InGa₅N₆ (P3m1); BLYP+D3 (remark: doubtful: it includes the strain energy of another functional's geometry); formation energy -0.52 eV atom⁻¹
BaCu₂GeS₄ (P3₁21), biaxially strained by +0.8% in the (0001) plane; r²SCAN; unit-cell parameter a 6.276 Å; unit-cell parameter c 15.37 Å; volumetric mass density 4.421 g/cm³; mean nearest-neighbour distance 2.384 Å; shortest bond length from Ba to its first coordination sphere 3.160 Å; maximum first-shell Ba–neighbour separation r_max 4.017 Å; vs observed: unstrained BaCu2GeS4 (P3121): a = 6.209 Å (single crystal, 296 K, single-crystal X-ray diffraction); unstrained BaCu2GeS4 (trigonal): density 4.473 g/cm³ (from lattice parameters, X-ray)
TiTe₃ (titanium tritelluride) (P2₁/m); r²SCAN; DOS near E_F (about ±0.4 eV) 0.335 states/eV per atom
Ba₂SrInC (P4/mmm); GGA-PBEsol (remark: doubtful: the cell is unstable against strain in DFT); elastic constant C11 15.92 GPa; elastic constant C12 48.98 GPa; elastic constant C13 18.38 GPa; elastic constant C33 52.76 GPa; elastic constant C44 16.33 GPa